First-principles data

crystal, symmetry, case, functional, remark, result, measured
S8SnV3, -, freestanding sheet, optB86b-vdW, doubtful, N(E) within ~0.2 eV of EF 0.550 states/eV per atom, -
delta-titanium dihydride, No. 225, pressure: 3 GPa, GGA-PBE, -, N(E) within ~0.2 eV of EF 0.572 states/eV per atom; mean magnitude of the group velocity on the Fermi surface 1.923 10⁵ m/s, -
AsCr2P, No. 187, -, r²SCAN, -, N(E) within ~0.2 eV of EF 0.528 states/eV per atom; mean magnitude of the group velocity on the Fermi surface 4.476 10⁵ m/s; near-EF spin polarization 40.87 %; largest atomic spin magnetic moment 2.851 μ_B, -
N5NbTi3Zr, No. 107, (001) plane strained biaxially by -1.5%, PW91, -, N(E) within ~0.2 eV of EF 0.367 states/eV per atom, -
rutile tungsten dioxide, -, -, TPSS, -, N(E) within ~0.2 eV of EF 0.258 states/eV per atom, -
NbS3SeSn, No. 156, -, LDA, -, N(E) within ~0.2 eV of EF 0.498 states/eV per atom, -
N2NbTa, No. 156, -, SCAN, -, N(E) within ~0.2 eV of EF 0.235 states/eV per atom; mean magnitude of the group velocity on the Fermi surface 3.362 10⁵ m/s, -
HgO3Pb, No. 155, (0001) plane strained biaxially by +1%, LAK, doubtful, N(E) within ~0.2 eV of EF 0.081 states/eV per atom, -
stannite copper manganese tin sulfide, -, -, GGA-PBEsol, -, N(E) within ~0.2 eV of EF 0.132 states/eV per atom; near-EF spin polarization 18.93 %; largest atomic spin magnetic moment 3.983 μ_B, "ordered moment = 4.28 μB (single crystal, for Mn, 2 K, single-crystal neutron diffraction)"
MgSSnTe, No. 123, pressure: 1 GPa, GGA-PBEsol, -, N(E) within ~0.2 eV of EF 0.098 states/eV per atom, -
Al2CoIr, No. 225, -, GGA-PBE, -, N(E) within ~0.2 eV of EF 0.405 states/eV per atom; mean magnitude of the group velocity on the Fermi surface 3.514 10⁵ m/s, -
NbS2Te2W, No. 156, "+1% strain along the [1-100] axis, no transverse cell relaxation", r²SCAN, -, N(E) within ~0.2 eV of EF 0.608 states/eV per atom, -
CsCl-type AgLi, Pm-3m, -, GGA-PBEsol, -, N(E) within ~0.2 eV of EF 0.298 states/eV per atom; mean magnitude of the group velocity on the Fermi surface 9.110 10⁵ m/s, -
GeHfSi3Ti3, No. 6, -, GGA-PBEsol, -, N(E) within ~0.2 eV of EF 0.284 states/eV per atom, -
PSbZn3, No. 25, -, PBE+D3, -, N(E) within ~0.2 eV of EF 0.169 states/eV per atom, -
Al4Ni3, No. 12, -1% axial strain in the [010] direction, GGA-PBEsol, -, N(E) within ~0.2 eV of EF 0.488 states/eV per atom, -